Simulation summary

compound; space group; system; functional; remark; result; expt.
antiferrodistortive strontium titanium trioxide; -; -; DFT (LDA); -; "unit cell dimension a 5.443 Å; unit cell dimension c 7.755 Å; calculated density 5.304 g/cm^3; mean distance to the closest neighbouring atom 2.068 Å; mean separation ⟨d⟩ between strontium and its 12 closest neighbors 2.731 Å"; "a = 5.511, c = 7.796 Å (diffraction); SrTiO3 (Pm-3m): density = 5.12 g/cm³ (293 K)"
ordered In0.5AlGa0.5Se3; Cm; free-standing 2D crystal, 2 monolayers; HSE06@PBE; doubtful; ionization potential (IP) 6.3 eV; -
MnSe (manganese monoselenide); P-3m1; v_Se^0 center, selenium-rich, 36 atoms/cell; PET-OMat-S (machine-learned potential); -; defect formation enthalpy ΔHf 2.7 eV; -
BiSeTeTl(11-20) slab; R3m; 4.4 Å thick; HSE06@PBE; -; ionization potential (IP) 5.1 eV; -
ZnSe2O5 (zinc diselenite); Pbcn; N_O center (site 1 of 3), substitution level 1/20; DFT-PBEsol; -; "unit cell dimension a 6.832 Å; unit-cell parameter b 10.46 Å; unit cell dimension c 5.986 Å; ⟨d⟩ from the doped site to its 2 NNs 1.824 Å; volumetric strain based on volume per atom 0.157 %"; -
C2IrY(010) slab; Amm2; 11.6 Å thick; optB88-vdW; -; workfunction 4.3 eV; -
ZrC (zirconium(IV) carbide); -; (001) slab, ca. 9 Å thick; DFT-PBE; -; workfunction 3.9 eV; -
awaruite (FeNi3); -; (111) face, 4.0 Å thick; DFT (LDA); -; max. atomic spin moment ms 2.729 μB; -
Zr3SiC4; P63mc; -; PET-OMat-S (machine-learned potential); -; atomic volume 14 Å³ per atom; -
GaN (gallium mononitride); -; Sn_Ga center, substitution level 1/18; DFT-r2SCAN; doubtful: it includes the strain energy of another functional's geometry; substitutional energy 3.4 eV; -
Ge5C3; P-43m; -; GFN1-xTB (tight binding); -; "ν (Hill average) 0.260; Vickers hardness predicted by an empirical model 10.41 GPa; longitudinal wave velocity of the polycrystalline aggregate 6.267 km/s; transverse acoustic velocity vT in polycrystalline form 3.570 km/s; θD from the mean sound velocity 475.8 K"; -
HSi3; P-3m1; free-standing 2D crystal, 2 monolayers; HSE06@PBE; -; ionization potential (IP) 5.0 eV; -
S2Se2SnZr; -; v_Se^0 center in a sheet, supercell of 36 atoms; DFT-PBE; -; "geometric thickness (center to center of the outermost atoms) 3.446 Å; average outward breathing displacement of the defect's nearest neighbours 0.358 Å; maximum change in position of a host atom 0.406 Å"; -
TiBr3 (titanium(III) bromide); -; free-standing 2D crystal; DFT-PBEsol; -; max. atomic spin moment ms 0.897 μB; -
wurtzite AlP; P63mc; (11-20) surface, 3.9 Å film; PBE0@PBE; -; calculated electronic band gap 3.7 eV; bulk AlP (zincblende, F-43m): band gap = 2.45 eV (298 K, indirect)
stishovite (SiO2); P42/mnm; B substituting for Si, 1 in 8; DFT-PBE; -; "calculated largest gap near EF 5.173 eV; calculated ε(lowest unoccupied) − ε(highest occupied) 0.000 eV"; undoped SiO2 (P42/mnm): optical gap = 8.75 eV (single crystal, 290 K, optical absorption threshold)
HfO6SnSr2(100) slab; I4/m; 11.4 Å thick; DFT-PBE; -; EA 3.5 eV; -
GeSi5; Imm2; -; DFT-r2SCAN; -; atomic volume 20 Å³ per atom; -
AlAsIn2Sb2; P3m1; Si_In center (next to 4 Sb), x_Si = 25%; revPBE; doubtful; density of states within about 0.4 eV of the Fermi energy 0.173 states/eV per atom; -
Li7Sn2; Cmmm; v_Sn^0 center (next to 14 Li), supercell of 36 atoms; LAK; -; density of states within about 0.4 eV of the Fermi energy 0.196 states/eV per atom; -
monoclinic gallium sesquioxide(100) slab; -; 17.9 Å thick; PW91; doubtful: it includes the strain energy of another functional's geometry; γ_surf 0.5 J/m²; -
CSnTi2 MAX phase(11-20) slab; -; 7.9 Å thick; DFT-PBE; -; workfunction 3.7 eV; -
Bi5SbSe7Te2; -; free-standing 2D crystal; DFT-r2SCAN; -; mixing energy relative to isostructural Bi5SbTe9 and Bi5SbSe9 sheets 27.38 meV atom⁻¹; -
MgZnSe2; R-3m; (10-10) surface, 4.4 Å film; revPBE+D3(BJ); doubtful: the gap is so narrow that the bands may be crossed or inverted; calculated electronic band gap 0.0 eV; -
LiInTi2O6; R3; neutral In vacancy, 40-atom cell; DFT-PBEsol; -; "calculated largest gap near EF 3.056 eV; calculated ε(lowest unoccupied) − ε(highest occupied) 0.000 eV"; -
BN (boron nitride); P-6m2; C_N center (site 2 of 2), substitution level 1/18; r²SCAN+rVV10; -; "unit cell dimension a 2.513 Å; unit cell dimension c 6.443 Å; ⟨d⟩ from the doped site to its 3 NNs 1.504 Å; volumetric strain based on volume per atom 0.726 %"; -
MgSb2Sn; R3m; -; DFT (LDA); -; density of states within about 0.4 eV of the Fermi energy 0.216 states/eV per atom; -
LaYNb2O8; C2; neutral Nb vacancy (site 2 of 2), 24-atom cell; DFT-PBEsol; -; "total spin magnetic moment of the cell 4.999 μB; max. atomic spin moment ms 0.857 μB"; -
CTaTi(11-20) slab; P3m1; 6.1 Å thick; optB88-vdW; doubtful: it includes the strain energy of another functional's geometry; γ_surf 3.2 J/m²; -
CoTc; P4/mmm; -; MACE-MPA-0 (machine-learned potential); -; atomic volume 12 Å³ per atom; -
sillimanite (Al2SiO5); Pnma; N substituting for O (next to 1 Si), 1 in 20; DFT-PBEsol; -; substitutional energy 5.2 eV; -
hexagonal tantalum heminitride(10-10) slab; P-31m; 18.2 Å thick; DFT-PBE; -; calculated electronic band gap 0.0 eV; bulk Ta2N (hexagonal, P63/mmc): band gap = 0 eV (metallic, no gap)